Crystal	Space group	System	Theory	Remark	Result	measured
Sn2PdAu(11-20) slab	P-3m1	8.5 Å film	PET-OMat-S (machine-learned potential)	-	surface formation energy 0.64 J/m²	-
YScIn2N4	Cm	(010) surface, 5.0 Å film	DFT (r2SCAN)	-	vacuum work function 4.11 eV	-
NiAg3	-	(111) film, about 9 Å thick, with Pt for the outermost Ag	DFT (r2SCAN)	-	density of states within about 0.2 eV of the Fermi energy 0.836 states/eV per atom; spin polarization near the Fermi level -63.99 %; max. atomic spin moment ms 0.986 μ_B	-
MgCuAl2	Cmcm	(001) surface, 14.2 Å film	DFT (r2SCAN)	-	density of states within about 0.2 eV of the Fermi energy 0.323 states/eV per atom	-
L12 scandium trialuminide(111) slab	Pm-3m	7.1 Å film	DFT (PBE)	-	density of states within about 0.2 eV of the Fermi energy 0.563 states/eV per atom	-
VTaZrHfTe8	P2/m	-	PET-OMat-S (machine-learned potential)	doubtful: it includes the strain energy of another functional's geometry	alloy formation enthalpy from the P2/m parent compounds HfZrTa2Te8 and HfZrV2Te8 -10.44 meV atom⁻¹	-
TaSiC2	R3m	(11-20) surface, 9.6 Å film	DFT (PBE)	-	vacuum work function 3.96 eV	-
ordered Ga0.5Al0.5N(11-20) slab	R3m	7.8 Å film	DFT (PBEsol)	-	surface formation energy 2.19 J/m²	-
3R-WS2	R3m	sheet, 3 layers	rev-vdW-DF2	doubtful	IP 5.29 eV	WS2 (R3m): ionisation energy = 5.74 eV (film, 1 layer)
ordered Sn0.5Si0.5O2(010) slab	Cmmm	12.9 Å film	MS2	-	IP 7.45 eV	-
ScSbSeTe2	-	two-dimensional structure	DFT (PBE)	doubtful	IP 3.61 eV	-
tetragonal strontium dicarbide	-	-	DFT (PBE)	-	unit cell dimension a 4.118 angstrom; c lattice constant 6.806 angstrom	a = 4.11 Å
AlGa2SbAs2(100) slab	Imm2	8.3 Å film	DFT (PBE)	-	electron affinity (EA) 3.86 eV	-
MoSSe	Cm	two-dimensional structure, 2 layers	PBE+D3(BJ)	-	average nearest-neighbor distance 2.441 angstrom; thickness t measured between outermost atomic centres 9.619 angstrom; average layer-to-layer distance 6.236 angstrom	-
TiTaSi4	F222	(110) surface, 6.2 Å film	DFT (r2SCAN)	-	vacuum work function 4.25 eV	-
WC-type molybdenum phosphide(11-20) slab	-	9.7 Å film	DFT (PBE)	-	density of states within about 0.2 eV of the Fermi energy 0.900 states/eV per atom	-